DFT results

With LDA, we obtain for orthorhombic RbOH in Cmcm a calculated smallest direct gap of 3.441 eV. With r2SCAN, we obtain for tetragonal ordered Hf₀.₂₅Ti₀.₇₅O₂ in I-42m (same cell size and shape as HfZr₃O₈) a calculated smallest direct gap of 2.581 eV. With HSE06, we obtain for monoclinic Ba₄Y₂ScAlSe₁₀ in Cm a calculated smallest direct gap of 2.552 eV. Calculations on hexagonal ordered W₀.₂₅Mo₀.₇₅S₂ in P-6m2 (-1.6% equibiaxial strain in (0001)) with rVV10 yield a calculated smallest direct gap of 1.594 eV. With HSE06@PBE, we obtain for InAl5As6 in P31m a calculated smallest direct gap of 2.045 eV. With GW (G0W0@PBE), we obtain for Hf2ZrTiO8 in P2 (+1.6% uniaxial strain along [001]) a calculated smallest direct gap of 4.797 eV. Experimentally, Ga0.5Al1.5O3 (alloy, R-3c) has a band gap of 7.88 eV (film, XPS energy-loss onset). With PBEsol, we obtain for rhombohedral ordered Ga₀.₅Al₁.₅O₃ in R-3 (-2% equibiaxial strain in (0001)) a calculated smallest direct gap of 4.959 eV. With HSE06, we obtain for a sheet of Sb₂Se₃ a calculated smallest direct gap of 1.212 eV. In the lab, unstrained Rb2PdC2 (P-3m1) shows a smallest direct gap of 2.77 eV (powder, diffuse reflectance). With PBE, we obtain for Rb2PdC2 in P-3m1 (-0.75% biaxial strain in the (0001) plane) a calculated smallest direct gap of 1.574 eV. Calculations on CaAl2HfO6 in R32 with GW (G0W0@PBE) yield a calculated smallest direct gap of 5.686 eV. Experiment gives Al0.5In0.5N (alloy, wurtzite, P63mc) an optical gap of 2.56 eV (film, sputtered on sapphire, degenerate n-type 10^20-10^21 cm-3, Burstein-Moss shifted). Calculations on InAlN2 in I-42d with LDA (VWN) yield a calculated smallest direct gap of 1.412 eV. Calculations on rhombohedral ordered Na₀.₅Li₀.₅NbO₃ in R3 with PBEsol yield a calculated smallest direct gap of 3.181 eV. Calculations on hexagonal AlB₅N₆ in P-62m (-4.5% axial strain along [1-100] at fixed cross-section) with PBE+D3 yield a calculated smallest direct gap of 3.851 eV. With PBE, we obtain for orthorhombic ordered GeZr₀.₅Hf₀.₅O₃ in Pmm2 (3 GPa) a calculated smallest direct gap of 1.920 eV. Calculations on monoclinic ordered Sn₁.₅Ge₁.₅N₄ in Pm (+2.25% equibiaxial strain in (100)) with HSE06@PBE yield a calculated smallest direct gap of 1.648 eV. With LDA, we obtain for trigonal Sc₃InGa₂N₆ in P3m1 (-3.6% equibiaxial strain in (0001)) a calculated smallest direct gap of 1.141 eV. Calculations on rhombohedral ordered Mg₀.₅Cd₀.₂₅Zn₀.₂₅S in R-3m with mBJ yield a calculated smallest direct gap of 2.883 eV. With HSE06@PBE, we obtain for rhombohedral ordered AlAs₀.₅Sb₀.₅ in R3m (under biaxial strain of +2% in the (11-20) plane, other dimensions fixed) a calculated smallest direct gap of 0.705 eV. Calculations on tetragonal ordered Sr₀.₅Ca₀.₅TiO₃ in P4/mmm with PBE yield a calculated smallest direct gap of 2.210 eV. Calculations on triclinic ordered InGa₀.₅Al₁.₅PN₂ in P1 (under biaxial strain of +3.6% in the (001) plane, other dimensions fixed) with HSE06@PBE yield a calculated smallest direct gap of 1.800 eV. With HSE06@PBE, we obtain for K2TaNbO6 in Fm-3m a calculated smallest direct gap of 3.601 eV. As measured, unstrained C (diamond, Fd-3m) has a smallest direct gap of 7.35 eV. Calculations on cubic diamond (C) (under +5.4% shear between [110] and [001]) with PBE+D3(BJ) yield a calculated smallest direct gap of 4.756 eV. With GW (G0W0@PBEsol), we obtain for trigonal SiSe₂ in P3₁21 (+0.5% equibiaxial strain in (0001)) a calculated smallest direct gap of 2.488 eV. Calculations on hexagonal K₂SeO in P6₃mc with HSE06 yield a calculated smallest direct gap of 2.265 eV. Calculations on monoclinic ordered Sn₀.₂₅Ge₀.₇₅Se₀.₅S₀.₅ in Pm (-1.5% equibiaxial strain in (001)) with HSE06@PBE yield a calculated smallest direct gap of 1.489 eV. Calculations on hexagonal ordered Si₀.₅Ge₀.₅ in P-6m2 (-1% strain applied along the [11-20] axis) with revPBE yield a calculated smallest direct gap of 0.668 eV. When Sc2O3 (Ia-3) is measured, the band gap is 5.9 eV (single crystal). Calculations on A-type Sc₂O₃ with WC yield a calculated smallest direct gap of 3.826 eV. Calculations on trigonal GaScBN₃ in P3m1 (same cell size and shape as GaAlBN₃) with LDA yield a calculated smallest direct gap of 2.678 eV. When unstrained InF3 (R-3c) is measured, the band gap is 8.2 eV. Calculations on cubic InF₃ in Pm-3m (same cell size and shape as ScF₃) with PBEsol yield a calculated smallest direct gap of 5.257 eV. With r2SCAN, we obtain for orthorhombic ordered Ba₀.₅Sr₀.₅HfO₃ in Imm2 (5 GPa) a calculated smallest direct gap of 4.573 eV. With PBE0@PBE, we obtain for MgCdZn2O4 in Amm2 (+1% uniaxial strain along [100]) a calculated smallest direct gap of 2.978 eV. With PBE0@PBE, we obtain for tetragonal Ba₃ZrSn₂O₉ in P4/mmm (under biaxial strain of +2.4% in the (001) plane, other dimensions fixed) a calculated smallest direct gap of 3.331 eV.